Pd4CuGa in Cmmm, orthorhombic by r²SCAN -> calculated energy gap 0.0 eV
Y3Si5 in Fdd2 by r²SCAN -> calculated energy gap 0.0 eV
Rb4Ce3US8 in R-3m, rhombohedral by HSE -> calculated energy gap 1.0 eV
YAgSiS4 in P21/m by HSE -> calculated energy gap 2.9 eV; vs experimental value: YAgSiS4 (P21/c): band gap = 3.18 eV